Calculated properties

When HfLiOsSb (F-43m) is calculated with r2SCAN, the G-modulus is 82 GPa and the Young's modulus (Y) is 210 GPa.
When AlO4V (F-43m) is calculated with PBEsol, the density is 1.87 g/cm³.
We ran PBE on B4MgNb3Ni2 (Pmmm) and found that its enthalpy of formation is -0.56 eV per atom.
We ran r2SCAN on Fe4P12Pa (Im-3) and found that its enthalpy of formation is -0.56 eV per atom.
When MgMn2GaN (P4/mmm) is calculated with r2SCAN, the calculated energy band gap is 0.00 eV.
When La2O7Pb2 (Fd-3m) (start: r²SCAN) is calculated with GW (G0W0@r²SCAN), the calculated energy band gap is 2.31 eV.
We ran PBE on As3Be4Na (Cmcm) and found that its calculated E_g (direct) is 1.01 eV.
We ran HSE06 on Au2Br6ClRb (Cc) and found that its calculated energy band gap is 1.68 eV.
When RaBaTe4 (I422) is calculated with r²SCAN+rVV10, the magnetic moment per atom is 0.00 μB/atom.
When Al3N5TiZn (P6_3mc) is calculated with HSE06, the calculated E_g (direct) is 2.58 eV.
We ran PBE on CaO·H2O (Pnma) and found that its calculated energy band gap is 4.87 eV.
When N2SeZr2 (P-3m1) is calculated with r2SCAN, the volume per atom is 15.4 Å³ per atom.
We ran r²SCAN+U+rVV10 on F2V (P4_2/mnm) and found that its volume per atom is 12.4 Å³ per atom. When it is measured, the volume is 12.44 Å³/atom (diffraction).
We ran r²SCAN+U on CuMnNaO4 (P2_1/m) (remark: the magnetic order is undecided) and found that its maximum local moment m_max is 2.64 Bohr magnetons, its magnetisation μ_0M is 0.15 T and its E(lowest non-FM order) − E(FM) is -31 meV per magnetic atom.
We ran r2SCAN on HLiMn2S2 (I-4m2) and found that its spin polarisation of the current along its most favourable direction is 0.0 %, its maximum altermagnetic spin splitting is 0.00 eV, its mean altermagnetic band splitting is 0.000 eV and its stabilization energy of the best altermagnetic state over the best non-altermagnetic state is -0.5 meV per magnetic atom.
We ran r2SCAN on GdLa2N3 (P-3m1) and found that its enthalpy of formation is -1.58 eV per atom.
We ran r²SCAN+U on F17K5O4V10 (Cmmm) and found that its enthalpy of formation is -2.82 eV per atom.
When Lu2Rb2S3Te (R3m) is calculated with mBJ, the calculated E_g^dir − E_g (mBJ) is 0.92 eV.
When Ni4Se2Si (P2_1/m) is calculated with r²SCAN+rVV10, the enthalpy of formation is -0.36 eV per atom.
We ran r2SCAN on RhPtBi4 (C2/m) (no spin) and found that its bulk modulus B_0 is 41 GPa.
We ran r2SCAN on Co3Fe2Ge2Ni (Pn-3m) and found that its enthalpy of formation is -0.17 eV per atom.
When BaCr2F7 (C2) is calculated with r2SCAN, the maximum local moment m_max is 3.00 Bohr magnetons, the magnetisation μ_0M is 0.61 T and the E(lowest non-FM order) − E(FM) is 1.9 meV per magnetic atom.
We ran r²SCAN+U on F5NiTl (C2/c) and found that its magnetic moment per atom is 0.00 μB/atom.
We ran r2SCAN on B2O5Si (I-4) and found that its density is 1.09 g/cm³, its energy above the convex hull of competing phases is 66 meV per atom and its cohesive energy is 6.56 eV per atom.
When RbBrCl2 (Cccm) is calculated with r2SCAN, the density is 2.66 g/cm³, the energy above the convex hull of competing phases is 68 meV per atom and the cohesive energy is 2.32 eV per atom.
When Br7Nb3 (I4/mmm) is calculated with HSE06, the calculated energy band gap is 0.54 eV.
We ran r²SCAN+rVV10 on F5GdK2 (I4mm) and found that its enthalpy of formation is -3.47 eV per atom.
We ran HSE06 on beta-O2Pt and found that its calculated energy band gap is 1.81 eV. Experimentally, O2Pt (P-3m1) has a band gap of 1.8 eV (nanostructure, quoted from Jin et al.).
We ran r2SCAN on CrLaOSe2 (Pnma) and found that its density is 6.21 g/cm³, its energy above the convex hull of competing phases is -36 meV per atom and its cohesive energy is 5.23 eV per atom.
When cubic Br6K2Pd is calculated with rev-vdW-DF2, the density is 4.13 g/cm³.
When AgCl2Cs (P4/mbm) is calculated with HSE06, the calculated energy band gap is 3.33 eV. In the lab, AgCl2Cs (Cmcm) shows a band gap of 4.17 eV (powder, UV-vis absorption).
When AgCl6CrCs2 double perovskite (Fm-3m) is calculated with r²SCAN+U+rVV10, the maximum local moment m_max is 2.80 Bohr magnetons, the magnetisation μ_0M is 0.00 T and the E(lowest non-FM order) − E(FM) is -5 meV per magnetic atom.